Calculated properties

| Crystal | Space group | Case | Method | Remark | Result | experiment |
|---|---|---|---|---|---|---|
| CaGa4P4S | R3m | - | PET-MAD-S 1.6 (machine-learned potential) | - | ΔHf -0.75 eV atom⁻¹ | - |
| AlB2-type MgB2 | P6/mmm | - | RPA@r²SCAN | - | ΔHf -0.18 eV atom⁻¹ | formation enthalpy = -55.66 kJ/mol, or -0.1923 eV/atom (calorimetry) |
| orthorhombic intermetallic WRuNi₂ | Cmmm | - | r2SCAN | - | mean atomic volume 12.5 Å^3/atom | - |
| cubic intermetallic CoPt₃ | Pm3̄m | - | r2SCAN | doubtful | density of states N(E) averaged over approximately EF ± 0.2 eV 0.798 states/eV per atom; average Fermi velocity 4.164 10⁵ m/s; near-EF spin polarization -12.87 % | - |
| trigonal indium gallium nitride (InGaN₂) | P3m1 | - | GFN1-xTB (tight binding) | - | mean atomic volume 15.0 Å^3/atom | - |
| monoclinic Zn₅S₃Te₂ | C2 | uniaxially strained by +1.5% along [010] | DSH | - | theoretical min. direct gap 2.835 eV | - |
| rhombohedral Si₂S₃ | R3̄m | - | LDA | - | density of states N(E) averaged over approximately EF ± 0.2 eV 0.191 states/eV per atom | - |
| rhombohedral Ga₇P₂Sb₅ | R3m | - | HSE06 | - | theoretical energy gap 0.00 eV | - |
| rock-salt cadmium(II) oxide | - | (001) plane strained biaxially by +2.4%, remaining dimensions unchanged | PET-OMat-S (machine-learned potential) | without LO-TO splitting | maximum zone-center phonon frequency (no LO-TO splitting) 234 cm-1 | unstrained CdO (rocksalt, Fm-3m): highest zone-centre phonon = 262 cm⁻¹ (infrared measurements) |
| tetragonal strontium iridium gold carbide (Sr₂IrAuC) | P4/mmm | - | r2SCAN | - | mean atomic volume 23.1 Å^3/atom | - |
| rhombohedral indium gallium antimonide (In₃Ga₄Sb₇) | R3m | - | TM | - | theoretical energy gap 0.00 eV | - |
| hexagonal intermetallic YNiCu | P6̄m2 | - | HSE06 | - | theoretical energy gap 0.00 eV | - |